Simulation summary

InGaSc2N4 [R3m] was studied in PET-MAD-S 1.6 (machine-learned potential), where its V/N equals 14 Å3/atom. Mo$_{3}$Al [Immm] was studied in r2SCAN+SOC, where its V/N equals 15 Å3/atom. Within PET-OMAD-S (machine-learned potential), L12 Pt$_{3}$In (+1.6% (111) biaxial strain) is found to have a V/N of 16 Å3/atom. In the lab, unstrained Pt3In (Pm-3m) shows a volume of 15.86 Å³/atom (diffraction). V$_{2}$AlC MAX phase was studied in hybrid DFT (HSE06), where its V/N equals 12 Å3/atom. Within DFT-PBEsol, AuInSe$_{4}$ [C2/m] is found to have a V/N of 23 Å3/atom. ordered In$_{0.6}$Ga$_{0.2}$Al$_{0.2}$P [Cm] (pressurized to 4 GPa) was studied in PET-OMat-S (machine-learned potential), where its V/N equals 23 Å3/atom. Within optB88-vdW, AgGaTe2 [I-42d] is found to have a V/N of 32 Å3/atom. When it is measured, the volume is 29.51 Å³/atom (diffraction). Within DFT (LDA), Pb2GeSe2Te [P3m1] is found to have a V/N of 27 Å3/atom. laitakarite (Bi$_{4}$Se$_{3}$) was studied in SCAN+rVV10, where its V/N equals 30 Å3/atom. Experimentally, it has a volume of 30.08 Å³/atom (diffraction). Within rVV10, SrYIr$_{4}$ [F$\bar{4}$3m] is found to have a V/N of 19 Å3/atom. BaTeSe$_{2}$ [P4mm] (-2% (001) biaxial strain) was studied in PET-OMAD-S (machine-learned potential), where its V/N equals 29 Å3/atom. Within MACE-MPA-0 (machine-learned potential), ordered VW$_{0.5}$Mo$_{0.5}$Si$_{2}$ [Pmm2] is found to have a V/N of 14 Å3/atom. Within SevenNet-l3i5 (machine-learned potential), SrMg$_{2}$As$_{2}$O$_{8}$ [R$\bar{3}$] is found to have a V/N of 13 Å3/atom. Within PET-OMAD-S (machine-learned potential), GeSi$_{2}$ [I$\bar{4}$m2] is found to have a V/N of 21 Å3/atom. Cd$_{2}$AsI [I$\bar{4}$2d] was studied in AM05, where its V/N equals 34 Å3/atom. AgP$_{2}$ [P2$_{1}$/c] was studied in DFT-PBEsol, where its V/N equals 18 Å3/atom. In the lab, AgP2 (P21/c) shows a volume of 18.76 Å³/atom (diffraction). Within PET-OMAD-S (machine-learned potential), Cs2MgSiS4 [I-42m] is found to have a V/N of 27 Å3/atom. Within r2SCAN-L, Hf2GaP [P63/mmc] is found to have a V/N of 19 Å3/atom. AlB$_{2}$PAs$_{2}$ [Imm2] (+2.4% strain applied along the [010] axis) was studied in PET-OMat-S (machine-learned potential), where its V/N equals 16 Å3/atom. Within r2SCAN+D3(BJ), scheelite-type ScVO4 [I41/a] (+1.5% biaxial strain in the (001) plane) is found to have a V/N of 10 Å3/atom. Experimentally, unstrained ScVO4 (I41/amd) has a volume of 11.72 Å³/atom (diffraction). Sr2Ag [Pnnm] (at 4 GPa) was studied in AM05, where its V/N equals 35 Å3/atom. Within DFT (r2SCAN), Ta2V4N3 [C2/m] is found to have a V/N of 11 Å3/atom. Within hybrid DFT (HSE06), LaHg$_{3}$Al [I4mm] (-1% (001) biaxial strain) is found to have a V/N of 24 Å3/atom. AgCu$_{2}$Al [P$\bar{6}$m2] was studied in PET-OMAD-S (machine-learned potential), where its V/N equals 14 Å3/atom. AgAsO3 [C2/m] was studied in DFT-PBEsol, where its V/N equals 12 Å3/atom. In experiments on AgAsO3 (Pca21), the volume is 13.57 Å³/atom (diffraction). K$_{2}$CaMgAs$_{2}$ [P$\bar{4}$m2] was studied in N12, where its V/N equals 29 Å3/atom. PbGe9Si2 [P3m1] was studied in DFT-PBEsol, where its V/N equals 24 Å3/atom. CaCuBN [P4/nmm] was studied in DFT (r2SCAN), where its V/N equals 12 Å3/atom. AsSeBr [P2$_{1}$/m] was studied in DFT (LDA), where its V/N equals 25 Å3/atom. Within rSCAN, Ir$_{2}$ZnGa [Fm$\bar{3}$m] is found to have a V/N of 14 Å3/atom. Within r2SCAN+D3(BJ), K$_{3}$YNb$_{2}$O$_{8}$ [P$\bar{3}$m1] is found to have a V/N of 17 Å3/atom. Within DFT (LDA), Li2MgZnAs2 [P-4m2] is found to have a V/N of 18 Å3/atom.